crystal, symmetry, expt., theory, result
Zn2SSe, "P-4m2, #115", -, GGA-PBEsol, atomic volume 20.7 Å3/atom
Au, -, "shear modulus = 28 GPa (hard), Young's modulus = 78 GPa (isotropic), Poisson's ratio = 0.42, longitudinal speed of sound = 3.24 km/s (approximate)", PBE+D3, electronic DOS in a window of about ±0.2 eV centered on the Fermi energy 0.284 states/eV per atom; average band velocity magnitude at EF 13.35 10⁵ m/s; Voigt–Reuss–Hill shear modulus 19.78 GPa; modulus of elasticity (Hill average) 56.97 GPa; VRH Poisson's ratio 0.440; polycrystalline longitudinal sound velocity 3.118 km/s